Within DFT (PBEsol), NaGaH<sub>4</sub> (sodium gallium hydride) (space group Cmcm, orthorhombic) is found to have a calculated largest gap near E<sub>F</sub> of 4.499 eV and a calculated HOMO-LUMO gap of 4.499 eV.

Within DFT-LDA, mixed-valence perovskite AuBr<sub>3</sub>Cs is found to have a calculated largest gap near E<sub>F</sub> of 0.464 eV and a calculated HOMO-LUMO gap of 0.000 eV. Experimentally, AuBr3Cs (I4/mmm) has a band gap of 1.6 eV.

A substitutional nitrogen impurity at the oxygen site in O<sub>2</sub>Ti (anatase) (doped with 5% nitrogen and biaxially strained by +2.4% in the (001) plane) was studied in DFT (PBE), where its calculated largest gap near E<sub>F</sub> equals 0.860 eV and its calculated HOMO-LUMO gap equals 0.730 eV. Experiment gives undoped O2Ti (anatase, I41/amd) a band gap of 3.18 eV.

Within r2SCAN meta-GGA, a substitutional lead impurity at the aluminum site (site 1 of 2) in Al<sub>2</sub>BP<sub>3</sub> (space group P3m1, trigonal) (1-in-8 replacement) is found to have a calculated largest gap near E<sub>F</sub> of 0.570 eV and a calculated HOMO-LUMO gap of 0.000 eV.

Within DFT-LDA, a neutral nitrogen vacancy defect (next to 1 Si) in ordered Sn<sub>1.5</sub>Si<sub>1.5</sub>N<sub>4</sub> (space group P-6, hexagonal) (28-atom supercell) (remark: doubtful: the cell's symmetry or starting geometry may have kept it from a lower structure) is found to have a calculated largest gap near E<sub>F</sub> of 1.089 eV.

Within r2SCAN+rVV10, SrCaC2O6 (space group Pmc21) is found to have a calculated largest gap near E<sub>F</sub> of 5.260 eV and a calculated HOMO-LUMO gap of 5.260 eV.

Within DFT-LDA, a substitutional bismuth impurity at the germanium site in ordered Ge<sub>0.5</sub>Si<sub>0.5</sub>O<sub>2</sub> (space group Cmmm, orthorhombic) (1-in-4 replacement) (remark: doubtful) is found to have a calculated largest gap near E<sub>F</sub> of 0.910 eV.

Within HSE06@PBE, ordered Hf<sub>0.75</sub>Zr<sub>0.25</sub>O<sub>2</sub> (space group Pmm2, orthorhombic) is found to have a calculated largest gap near E<sub>F</sub> of 6.382 eV and a calculated HOMO-LUMO gap of 6.382 eV.

Neutral interstitial cadmium in ordered Cd<sub>0.25</sub>Hg<sub>0.75</sub>Se (space group P-42m, tetragonal) (-0.5% biaxial strain in the (001) plane, 32-atom supercell) was studied in AM05, where its calculated largest gap near E<sub>F</sub> equals 0.321 eV and its calculated HOMO-LUMO gap equals 0.321 eV.

Ca substituting for Na in NaBaPdH3 (space group P63/mmc) (1 in 6) was studied in DFT (PBE), where its calculated largest gap near E<sub>F</sub> equals 1.161 eV and its calculated HOMO-LUMO gap equals 0.000 eV.

Within DFT-LDA, SSeW (space group P3m1, trigonal) is found to have a calculated largest gap near E<sub>F</sub> of 0.650 eV and a calculated HOMO-LUMO gap of 0.650 eV. When SSeW (P3m1) is measured, the optical gap is 1.84 eV (film, 1 layer, photoluminescence band centre).

Within TASK, a substitutional lead impurity at the lithium site in rock-salt HLi (1-in-27 replacement) is found to have a calculated largest gap near E<sub>F</sub> of 2.573 eV and a calculated HOMO-LUMO gap of 0.000 eV.